Calculated properties

SnSiN2 (Ima2) by r²SCAN → total (electronic + ionic) dielectric constant 28
Be4FeSi (F-43m) by GGA-PBEsol (remark: doubtful) → total (electronic + ionic) dielectric constant 52
SrBe2PAs (I4mm) by GGA-PBEsol (remark: doubtful) → total (electronic + ionic) dielectric constant 29
cesium rubidium silver phosphide (CsRb₂Ag₃P₂) (R3̄m) by GGA-PBEsol (remark: doubtful) → total (electronic + ionic) dielectric constant 12
In₂Al₃P₂As₃ (Imm2) by GGA-PBEsol (remark: doubtful) → total (electronic + ionic) dielectric constant 13
magnesium beryllium selenide (MgBe₂Se₃) (Cc) by GGA-PBEsol → total (electronic + ionic) dielectric constant 8
nordenskiöldine (CaB₂SnO₆) by GGA-PBEsol → total (electronic + ionic) dielectric constant 9
Nb₂GeO₆ (Cc) by r²SCAN → total (electronic + ionic) dielectric constant 37
BiSb₃S₆ (P2₁/m) by GGA-PBEsol (remark: doubtful) → total (electronic + ionic) dielectric constant 75
barium calcium sulfide (Ba₂CaS₃) (Immm) by GGA-PBEsol → total (electronic + ionic) dielectric constant 19
Cs₅AuAsP (R3m) by GGA-PBEsol (remark: doubtful) → total (electronic + ionic) dielectric constant 18
KRb₄AuO₂Te (P4/mmm) by GGA-PBEsol → total (electronic + ionic) dielectric constant 9
MgBeSe2 (I-42d) by GGA-PBEsol → total (electronic + ionic) dielectric constant 8
yttrium(III) fluoride (Pm3̄m) by GGA-PBEsol → total (electronic + ionic) dielectric constant 6; vs measured: YF3 (Pnma): static permittivity 8.573 (along a, 295 K, polarized infrared reflectance)
NaAg₃ZrSe₂S₂ (Cmm2) by GAM → total (electronic + ionic) dielectric constant 8
In₃Bi₃Te₅Se (Cm) by r²SCAN (remark: doubtful) → total (electronic + ionic) dielectric constant 76
RbLiZnO2 (C2/m) by GGA-PBEsol → total (electronic + ionic) dielectric constant 11
Li₈TeSe₃O₁₆ (P2) by GGA-PBEsol → total (electronic + ionic) dielectric constant 10
Zn4SbPN6 (Cm) by GGA-PBEsol → total (electronic + ionic) dielectric constant 12
InAlGaP2As (C2) by GGA-PBEsol (remark: doubtful) → total (electronic + ionic) dielectric constant 13
K₂SCl₆ (C2/m) by GGA-PBEsol → total (electronic + ionic) dielectric constant 10
sodium tantalum nitride (NaTaN₂) (I4̄2d) by GGA-PBEsol → total (electronic + ionic) dielectric constant 11
Zn₂CdIn₃P₃Se₃ (Cm) by GGA-PBEsol (remark: doubtful) → total (electronic + ionic) dielectric constant 13
SrCaSCl₂ (P2/m) by r²SCAN+D4 → total (electronic + ionic) dielectric constant 7
ordered Mg₀.₄Zn₀.₆O (C2) by GGA-PBEsol → total (electronic + ionic) dielectric constant 8
K₂Rb₃AuO₂Te (Pmm2) by GGA-PBEsol → total (electronic + ionic) dielectric constant 8
magnesium aluminium oxide (R3m) by r²SCAN → total (electronic + ionic) dielectric constant 8; vs measured: MgAl2O4 (spinel, Fd-3m): static permittivity 8.2 (ceramic, at 1 kHz)
Li2ZnHfS4 (P-42m) by GGA-PBEsol → total (electronic + ionic) dielectric constant 8
BeZn₃Te₃S (R3m) by GGA-PBEsol → total (electronic + ionic) dielectric constant 11
Ca2MgPAs (Cmc21) by GGA-PBEsol → total (electronic + ionic) dielectric constant 16
Tl2GeF6 (Fm-3m) by GGA-PBEsol → total (electronic + ionic) dielectric constant 17
B₄As₃P (P4̄3m) by GGA-PBEsol (remark: doubtful) → total (electronic + ionic) dielectric constant 10